ordered Rb0.5K0.5P3 (I422)
functional: DFT-PBEsol
remark: doubtful
one-third of the trace of the high-frequency dielectric tensor: 6.237
direction-averaged n(0): 2.497

Zn3AsCl2Br (Pm)
functional: DFT-HSE06
calculated minimum direct band gap: 2.152 eV

AlRe8Ti3 (P3m1), (0001)-plane biaxial strain: +3%, cell clamped out of plane
functional: DFT-PBEsol
remark: doubtful: the average over energy may be far from the value at the Fermi level itself, and can even change the other way
density of states within about 0.4 eV of the Fermi energy: 0.868 states/eV per atom

KZn2I5 (C2)
functional: DFT-HSE06
V/N: 43.6 A^3/atom

NiSrH6 (R-3m)
functional: DFT-r2SCAN
formation energy: -0.32 eV atom⁻¹

C10H16N4O4 (P21/c), pressure: 1 GPa
functional: rev-vdW-DF2
V/N: 8.9 A^3/atom
measured: C10H16N4O4 (P21/c) at ambient pressure: volume 8.65 Å³/atom (100 K, diffraction)

Cs2NaRhF6 (Fm-3m)
functional: DFT-PBEsol
V/N: 16.5 A^3/atom

CsCl-type InLa (Pm-3m)
functional: DFT-PBEsol
density of states within about 0.2 eV of the Fermi energy: 0.574 states/eV per atom
mean carrier speed at the Fermi energy: 3.282 10⁵ m/s

RhNiKCl6 (P-31c)
functional: PET-OMat-S (machine-learned potential)
transverse acoustic velocity vT in polycrystalline form: 1.914 km s⁻¹
Debye temperature derived from elastic moduli: 213.7 K

CuNiRh4 (P3m1), uniaxially strained by -1.6% along [0001]
functional: PBEsol+DMFT
calculated E_gap: 0.00 eV

MnB2 (P6/mmm), uniaxial ε_[0001] = +2.4%, ε⊥ = 0
functional: DFT-r2SCAN
density of states within about 0.4 eV of the Fermi energy: 0.151 states/eV per atom
maximum local spin moment: 3.098 μB
orbital part of the moment on the most strongly magnetic element: 0.004 μB
strain energy Es: 4.130 meV/atom
σ_uniaxial (tensile > 0): 6.710 GPa
measured: unstrained MnB2 (P6/mmm): ordered moment 2.6 μB (for Mn, by neutron diffraction)

Cu3Pd5 (P4/mmm)
functional: optB88-vdW
formation energy: -0.08 eV atom⁻¹

TlLaSeTe (R3m)
functional: BLYP
Debye temperature derived from elastic moduli: 148.7 K

Cu2Au8Mn (C2/m), (100)-plane biaxial strain: +1.5%, cell clamped out of plane
functional: DFT-PBEsol
average distance from each atom to its closest neighbor: 2.732 Å
shortest Au–X distance (X in the first shell): 2.704 Å
maximum first-shell bond length around gold: 3.066 Å

L10 RhTi, uniaxial ε_[001] = +3%, ε⊥ = 0
functional: TM
remark: doubtful: the average over energy may be far from the value at the Fermi level itself, and can even change the other way
density of states within about 0.2 eV of the Fermi energy: 1.215 states/eV per atom

SrBa2In3AsSb2 (Amm2)
functional: DFT-PBEsol
calculated E_gap: 0.00 eV

Zn5Sc (P6/mmm)
functional: vdW-DF-C09
density of states within about 0.2 eV of the Fermi energy: 0.363 states/eV per atom

FeCoNi14 (Amm2)
functional: EAM (force field)
bulk modulus B0: 164 GPa

AgK5O2Se (P4/mmm)
functional: DFT-PBEsol
V/N: 27.8 A^3/atom

VSe (P63/mmc), (0001) biaxial strain, ε = +1%
functional: TASK
remark: not the ground state
magnetization M: 1.50 μB per atom

SrCaMg2Ag4 (Pmm2), +2.4% biaxial strain in the (010) plane, other dimensions held
functional: DFT-HSE06
density of states within about 0.2 eV of the Fermi energy: 0.408 states/eV per atom

IrGe (Pnma)
functional: AM05
density of states within about 0.2 eV of the Fermi energy: 0.546 states/eV per atom

SnSTe (Aem2)
functional: rev-vdW-DF2
formation energy: -0.22 eV atom⁻¹

V5MgO12 (C2), uniaxially strained by +2% along [100]
functional: DFT-r2SCAN
calculated E_gap: 0.15 eV